Calculated properties

Measurements on unstrained C10HgMn2O10 (P-1) find a volume of 16.19 Å³/atom (diffraction).
Task: estimate the r2SCAN+rVV10 result for C10HgMn2O10 [P-1] (ε_biax = +1.5% in the (010) plane).
Answer: volume 15.0 Å³ per atom

Q: What does optB88-vdW give for shandite-type Pb2Rh3S2 (ε_biax = -1.6% in the (0001) plane)?
A: The volume is 19.6 Å³ per atom.

Q: What does PBEsol give for U3Si2B2 [I4/mmm]?
A: The volume is 15.8 Å³ per atom.

Q: What does PBEsol give for LiOsCl6 [R-3]?
A: The volume is 21.9 Å³ per atom.